First-principles data

[PET-OMat-S (machine-learned potential)] stannite-type Cu2HgGeS4, under biaxial strain of -2% in the (100) plane: volume per atom = 20.1 Å3/atom [experiment: unstrained Cu2HgGeS4 (I-42m): volume 19.84 Å³/atom (diffraction)]
[r²SCAN] WIr5 (space group Amm2): maximum first-shell bond length around tungsten = 2.772 Å
[PBEsol+DMFT] Y2IrPd3 (space group R-3m): largest persistent d-electron local moment in the paramagnet = 0.025 μ_B, maximum equal-time d-shell moment = 0.756 μ_B, quasiparticle mass enhancement = 1.021
[WC] MgSnC2N4 (space group R-3m): calculated Eg = 1.93 eV
[HSE] Lu3C2 (space group P-3m1), same cell size and shape as Sc3C2: D(E) averaged from about 0.2 eV below to about 0.2 eV above EF = 0.350 states/eV per atom, modulus of rigidity (Hill average) = 47.09 GPa, Young's modulus (Voigt–Reuss–Hill average) = 124.0 GPa, stiffness matrix element C11 = 261.0 GPa, stiffness matrix element C12 = 87.43 GPa, stiffness matrix element C13 = 47.86 GPa
[N12-SX] In2Al4P3Sb3 (space group P-4m2): calculated minimum direct band gap = 1.204 eV
[r²SCAN] CdLa2MnO6 (space group R-3): modulus of rigidity (Hill average) = 42.16 GPa, Young's modulus (Voigt–Reuss–Hill average) = 115.7 GPa, stiffness matrix element C11 = 244.2 GPa, stiffness matrix element C12 = 126.5 GPa, stiffness matrix element C13 = 96.86 GPa, stiffness matrix element C33 = 235.1 GPa
[MS-B86bl] silicon carbide (space group P-4m2): volume per atom = 10.6 Å3/atom [experiment: SiC (R3m): volume 10.36 Å³/atom (diffraction)]
[sX-LDA] KLi2LaBr6 (space group R3): calculated Eg = 5.20 eV
[SevenNet-0 (machine-learned potential)] HfZr5C6 (space group P6/mmm): bulk modulus K = 231 GPa
[PBEsol+SOC] Ru2CoPt4Cu (space group P4/mmm): magnetic moment = 0.49 μB/atom
[HSE] Ga2Al4P3Sb3 (space group P-4m2), under biaxial strain of -1.2% in the (001) plane: calculated Eg = 1.14 eV
[PBEsol+SOC] WGaBr6 (space group F-43m), on the lattice of WGaCl6: D(E) averaged from about 0.2 eV below to about 0.2 eV above EF = 0.592 states/eV per atom
[vdW-DF-cx] copper thiophosphate (space group P-43m): volume per atom = 17.4 Å3/atom [experiment: Cu3PS4 (Pmn21): volume 17.52 Å³/atom (diffraction)]
[rVV10] MnIrO4 (space group P2/m): magnetic moment = 0.37 μB/atom
[GGA-PBEsol] FeCo3Pt (space group P21/m), under biaxial strain of -0.75% in the (001) plane: a = 5.633 Å, b = 3.570 Å, c = 5.759 Å, ρ = 12.27 g cm⁻³, avg. NN distance rNN = 2.431 Å, shortest Co nearest-neighbour distance = 2.392 Å
[GGA-PBEsol] CuFeBi (space group P4/nmm), uniaxially strained by -0.8% along [001]: D(E) averaged from about 0.2 eV below to about 0.2 eV above EF = 0.407 states/eV per atom, electron spin polarization in an energy window around EF = -9.15 %, maximum local spin moment = 2.458 μ_B, mL (most magnetic element) = 0.115 μ_B, energy difference ΔE with respect to the unstrained lattice = 0.329 meV/atom, applied uniaxial stress (σ > 0 for tension) = -0.668 GPa
[HSE] hafnium orthosilicate (space group F-43m), uniaxially strained by -1.2% along [110]: calculated minimum direct band gap = 6.265 eV
[PET-OMat-S (machine-learned potential)] YIn3C3 (space group P63/mmc): modulus of rigidity (Hill average) = 68.48 GPa, Young's modulus (Voigt–Reuss–Hill average) = 168.9 GPa, stiffness matrix element C11 = 227.4 GPa, stiffness matrix element C12 = 78.00 GPa, stiffness matrix element C13 = 50.62 GPa, stiffness matrix element C33 = 159.3 GPa
[HSE] CsScMgF6 (space group P312): calculated minimum direct band gap = 8.950 eV
[HSE03] KLiCrO4 (space group I-4): me* = 4.05 m_0
[r2SCAN+D3(BJ)] AsSb (space group P63mc): volume per atom = 31.3 Å3/atom [experiment: AsSb (R-3m): volume 25.35 Å³/atom (diffraction)]
[GGA-PBEsol] BAl3AsSb3 (space group P3m1): enthalpy of formation = 0.21 eV per atom
[PET-OMat-S (machine-learned potential)] Li4CoN2 (space group Immm): bulk modulus K = 50 GPa
[r2SCAN+D3(BJ)] 3R-tantalum(IV) sulfide (space group R3m), under biaxial strain of -1% in the (0001) plane: relative change in the (0001) interplanar spacing = 0.234 %
[HSE06+D3(BJ)] NbMoSe4 (space group Pmmn): D(E) averaged from about 0.4 eV below to about 0.4 eV above EF = 0.372 states/eV per atom
[LDA] HfZrZnCuSn4 (space group Pmm2) (remark: doubtful: it includes the strain energy of another functional's geometry): enthalpy of formation = -0.30 eV per atom
[HSE] Ni5GaP (space group P4/mmm): calculated Eg = 0.00 eV
[rVV10] C9F5N (space group P-1): lowest Γ-point phonon frequency excluding acoustic modes (imaginary reported as negative) = 29.79 cm-1
[TPSSh] PbMnCdF6 (space group P312): maximum local spin moment = 4.625 μ_B
[r2SCAN+rVV10] Sn3HfS3Se5 (space group P3m1), ε_biax = +2% in the (0001) plane, all other strains zero: median photon energy of the optical transitions = 4.796 eV, energy difference ΔE with respect to the unstrained lattice = 9.008 meV/atom, mean in-plane normal stress in the tension-positive convention = 2.847 GPa
[GGA-PBEsol] Ir4Zn3Si (space group I4/mmm): bulk modulus K = 253 GPa